First-principles data

We ran HSE06+D3(BJ) on In4BiSb3S4 [P1, no. 1] and found that its volume per atom is 27 A^3/atom.
We ran MS0 on Ti6Ru2CoNiCu2 [I4mm] and found that its volume per atom is 14 A^3/atom.
When NbCu2Pt [P4/mmm] is calculated with DFT (PBEsol), the volume per atom is 14 A^3/atom.
When Sn3Ge2C [I-4m2, no. 119] is calculated with rev-vdW-DF2, the volume per atom is 25 A^3/atom.
When ordered Mg0.5Hg0.5S0.75Se0.25 [P3m1, no. 156] is calculated with DFT (PBEsol), the volume per atom is 25 A^3/atom.
When lithium indium ditelluride (LiInTe2) [P-3m1, no. 164] is calculated with DFT (PBEsol), the volume per atom is 26 A^3/atom.
We ran r2SCAN meta-GGA on WVGe2Si2 [Amm2, no. 38] and found that its volume per atom is 14 A^3/atom.
When TiTaC [P21/m] is calculated with SevenNet-0 (machine-learned potential), the volume per atom is 14 A^3/atom.
We ran PET-MAD-S 1.6 (machine-learned potential) on the strontium magnesium sulfide SrMg2S3 [P-3m1, no. 164] and found that its volume per atom is 21 A^3/atom.
When Ba2CN2F2 [P-3m1, no. 164] is calculated with DFT (PBEsol), the volume per atom is 20 A^3/atom.
When the barium yttrium gold telluride BaYAuTe3 [Cmcm, no. 63] is calculated with MACE-MPA-0 (machine-learned potential), the volume per atom is 32 A^3/atom.
We ran DFT (PBEsol) on ordered Cs0.4Li0.6At [C2/m, no. 12] and found that its volume per atom is 40 A^3/atom.
We ran DFT (PBEsol) on Ti2AgGa [Fm-3m] and found that its volume per atom is 16 A^3/atom.
We ran DFT (PBEsol) on Mg2BeHgZn2Te3S3 [P1, no. 1] and found that its volume per atom is 24 A^3/atom.
We ran PET-OMat-S (machine-learned potential) on the lanthanum gold sulfide La3AuS6 [P-1, no. 2] (-1.2% (001) biaxial strain) and found that its volume per atom is 26 A^3/atom.
When ScFeB2O6 [R-3, no. 148] is calculated with HSE06 hybrid DFT (remark: not the ground state), the volume per atom is 9 A^3/atom.
When Nb2V3Al [R-3m] (+1.2% biaxial strain in the (11-20) plane) is calculated with r2SCAN+SOC, the volume per atom is 15 A^3/atom.
When the Hf-Ta-Mo compound HfTaMo4 [Cmmm, no. 65] is calculated with PET-MAD-S 1.6 (machine-learned potential), the volume per atom is 17 A^3/atom.
When the Ti-Nb-Ni-Ru compound Ti2Nb4NiRu5 [I4/mmm, no. 139] is calculated with DFT (PBEsol), the volume per atom is 15 A^3/atom.
We ran r2SCAN-L on Mg3SeO2 [Cmc21] and found that its volume per atom is 15 A^3/atom.
When In5Ga2Sb5As2 [R3m, no. 160] (at a pressure of 3 GPa) is calculated with HSE06 hybrid DFT, the volume per atom is 30 A^3/atom.
We ran r2SCAN meta-GGA on Ge3Se4O2 [P1, no. 1] (+1.2% (010) biaxial strain) and found that its volume per atom is 24 A^3/atom.
When NiAs-type ScTe [P63/mmc] is calculated with DFT-LDA, the volume per atom is 24 A^3/atom.
We ran DFT-LDA on V2CAl [R-3m, no. 166] and found that its volume per atom is 12 A^3/atom.
We ran r2SCAN meta-GGA on MgTe [Fm-3m] and found that its volume per atom is 26 A^3/atom. In experiments on MgTe (P63mc), the volume is 33.00 Å³/atom (diffraction).
We ran HSE03 on the cobalt aluminum silicide CoAlSi [P2_1/m, no. 11] (at a pressure of 6 GPa) and found that its volume per atom is 13 A^3/atom.
We ran r2SCAN meta-GGA on the aluminum indium nitride AlIn2N3 [Imm2, no. 44] and found that its volume per atom is 14 A^3/atom.
When Zn6S3Se2Te [P3m1, no. 156] is calculated with HISS, the volume per atom is 22 A^3/atom.
We ran DFT-LDA on Pb2SnBr6 [R-3m] (at 1 GPa) and found that its volume per atom is 31 A^3/atom.
When the barium iridium zinc oxide Ba2IrZnO6 [Fm-3m, no. 225] (at a pressure of 6 GPa) is calculated with HSE06 hybrid DFT (remark: not the ground state), the volume per atom is 13 A^3/atom.
When CdSiP2 [I-42d] is calculated with PET-OMAD-S (machine-learned potential), the volume per atom is 21 A^3/atom.
When BaPd2P2 [P4/mmm] is calculated with r2SCAN meta-GGA, the volume per atom is 21 A^3/atom.